Calculated properties

r2SCAN meta-GGA predicts that Na substituting for In in wurtzite InP (space group P63mc) (1 in 18) (remark: doubtful: the moment doesn't fit the electron count, so bands are partly filled on this k-mesh) has a total spin moment m<sub>s</sub> of the cell of 1.25 μ_B and a highest spin magnetic moment among all atomic sites of 0.194 μ_B.

r2SCAN meta-GGA predicts that niobium incorporated on the copper sublattice in stannite-type Cu<sub>2</sub>CdSnSe<sub>4</sub> (substitution level 1/8) has a unit-cell edge length a of 5.886 Å, a c of 11.71 Å, a mean distance between the dopant and its 4 nearest neighbours of 2.505 Å and a relative variation of the volume per atom of 3.258 %.

r2SCAN meta-GGA predicts that Nb<sub>3</sub>Au (space group P4/mmm) has an atomic volume of 17.8 A^3/atom. Experiment gives Nb3Au (Pm-3n) a volume of 17.56 Å³/atom (diffraction).

DFT (PBEsol) gives mercury incorporated on the zinc sublattice in Au<sub>2</sub>ZnAt<sub>4</sub> (space group P-42m) (substitution level 1/4) a substitutional energy of 0.49 eV.

HSE06 hybrid DFT gives Ge substituting for In (8-fold site) in Sr3Mg2In9 (space group C2/m) (1 in 18) a substitutional energy of 0.46 eV.

HSE06 hybrid DFT gives CuAlSTe (010) (space group Cc) (thickness t = 11.9 Å) a surface energy of 0.38 J m⁻².

HSE06 hybrid DFT predicts that Ta2AlC (space group R3m) has a DOS within ~0.4 eV of E<sub>F</sub> of 0.257 states/eV per atom.

r2SCAN+D3(BJ) gives Sc<sub>2</sub>RhPd (space group Immm) a DOS within ~0.4 eV of E<sub>F</sub> of 0.561 states/eV per atom.

r2SCAN+rVV10 predicts that SrCuNiF<sub>6</sub> (100) (space group C2) (thickness t = 5.4 Å) has an EA of 5.30 eV.

r2SCAN meta-GGA gives a neutral P interstitial in In4Ga3P2As5 (space group R3m) (42-atom cell) a total spin moment m<sub>s</sub> of the cell of 0.955 μ_B and a highest spin magnetic moment among all atomic sites of 0.179 μ_B.

DFT-LDA gives a neutral cobalt vacancy defect in Ti<sub>4</sub>CoBi<sub>2</sub> (space group C2/c) (28-atom simulation cell) a DOS within ~0.4 eV of E<sub>F</sub> of 1.139 states/eV per atom.

r2SCAN+SOC gives Ta<sub>5</sub>Ru<sub>3</sub> (110) (space group P4/mmm) (thickness t = 11.2 Å) (remark: doubtful: it includes the strain energy of another functional's geometry) a surface energy of 2.51 J m⁻².

DFT (PBEsol) gives Zr<sub>2</sub>Co<sub>2</sub>Cu (space group P4/mbm) a computed E<sub>gap</sub> of 0.00 eV.

r2SCAN meta-GGA gives Hf2ZrS4Se2 (space group C2) (remark: doubtful) an electron band mass of 0.59 m_e.

r2SCAN meta-GGA gives Cs<sub>2</sub>ZnSnTe<sub>4</sub> (space group I-42m) an atomic volume of 39.2 A^3/atom.

SevenNet-l3i5 (machine-learned potential) gives MgAg<sub>2</sub>SnTe<sub>3</sub>Se (space group Cm) a v<sub>t</sub> (polycrystal) of 1.462 km/s and a Debye characteristic temperature from elastic data of 153.0 K.